4H-SiC (starting from the P63mc structure) was studied in non-SCC DFTB (tight binding), where its volume equals 10.5 Å³/atom. When SiC (R3m) is measured, the volume is 10.35 Å³/atom (diffraction). Within PBE, monoclinic Pd$_{2}$GeSi (P2$_{1}$/m, no. 11) is found to have a volume of 16.0 Å³/atom. LaCuOS (P4/nmm) was studied in PET-OMat-S (machine-learned potential), where its volume equals 17.0 Å³/atom. Experiment gives it a volume of 17.00 Å³/atom (diffraction). hexagonal AgBaAs (P6$_{3}$/mmc, no. 194) was studied in LDA, where its volume equals 26.0 Å³/atom. In experiments on AgBaAs (P63/mmc), the volume is 27.32 Å³/atom (diffraction). tetragonal Al$_{2}$Cu$_{3}$Ni$_{3}$ (P$\bar{4}$m2, no. 115) ((110) plane strained biaxially by -1%) was studied in PET-OMat-S (machine-learned potential), where its volume equals 11.6 Å³/atom. Within PBEsol, monoclinic Sn$_{2}$NiCu$_{3}$Ag$_{2}$ (Pm, no. 6) (+3% [001] uniaxial strain) is found to have a volume of 15.2 Å³/atom. orthorhombic Ti$_{2}$PbBaO$_{6}$ (Amm2, no. 38) ((001) plane strained biaxially by -0.75%) was studied in PET-OMAD-S+D3(BJ) (machine-learned potential), where its volume equals 12.1 Å³/atom. rhombohedral C$_{3}$Si (R3m, no. 160) was studied in PET-MAD-S 1.6 (machine-learned potential), where its volume equals 8.0 Å³/atom. Within MACE-MPA-0 (machine-learned potential), tetragonal Al$_{2}$TiYO$_{6}$ (I$\bar{4}$2m, no. 121) is found to have a volume of 9.8 Å³/atom. Within PBE, SrMgCl4 (P4/mmm) is found to have a volume of 25.3 Å³/atom. cubic Cu (Fm$\bar{3}$m, no. 225) was studied in PBE, where its volume equals 11.9 Å³/atom. When it is measured, the volume is 11.81 Å³/atom (diffraction). Mg3SeTe2 (Imm2) (+3% uniaxial strain along [100]) was studied in PET-MAD-S 1.6 (machine-learned potential), where its volume equals 31.4 Å³/atom.